Simulation summary

Within HSE06, CS2 [Cmce, no. 64] is found to have a calculated band gap of 3.84 eV. C9H5N [P-1, no. 2] was studied in RS-DDH, where its calculated band gap equals 5.21 eV. When unstrained PbO (tetragonal alpha-PbO, P4/nmm) is measured, the band gap is 1.9 eV (optical measurement). Within PBE0-1/3, α-PbO (-1% [110] uniaxial strain) is found to have a calculated band gap of 2.94 eV. Sc2BC2 [I4/mmm, no. 139] (+1.5% (001) biaxial strain) was studied in AM05, where its calculated band gap equals 0.00 eV. Within HSE06+D3, C51H33Cl3O4S4 [P1, no. 1] (at 2 GPa) is found to have a calculated band gap of 3.39 eV. Within PBEsol, MnZrGe [P-62m, no. 189] (parallel spin configuration) is found to have a calculated band gap of 0.00 eV. W5Ta4 [I4/mmm, no. 139] was studied in r2SCAN+SOC, where its calculated band gap equals 0.00 eV. Within PBEsol, Ir2Ta3Zr3 [Pmm2, no. 25] is found to have a calculated band gap of 0.00 eV. Cu2AgPS4 [I-42m, no. 121] was studied in HSE06, where its calculated band gap equals 2.62 eV. Within mBJ, In2SnGeO7 [Cm] is found to have a calculated band gap of 3.92 eV. Experiment gives ZnCu2SiSe4 (wurtz-stannite, Pmn21) at ambient pressure a band gap of 2.2 eV (300 K, indirect). ZnCu2SiSe4 [Pmn2_1, no. 31] (at 1.5 GPa) was studied in HSE06, where its calculated band gap equals 1.80 eV. Al2CuIr4Mn [P4/mmm, no. 123] was studied in GAM, where its calculated band gap equals 0.00 eV. Within HSE06, Ir3NbTaCa [I4/mmm, no. 139] is found to have a calculated band gap of 0.00 eV. When unstrained GaNi3 (Cu3Au type, Pm-3m) is measured, the band gap is 0 eV (a metal, no gap). Within HSE06, GaNi3 [I4/mmm, no. 139] (under uniaxial strain of +1.5% in the [110] direction, other dimensions fixed) is found to have a calculated band gap of 0.00 eV. Mo2Ni2Si3Ge [P4mm, no. 99] was studied in BEEF-vdW, where its calculated band gap equals 0.00 eV. CoCaSr2S6 [P2_1/c, no. 14] (ferromagnetic) was studied in PBEsol, where its calculated band gap equals 0.00 eV.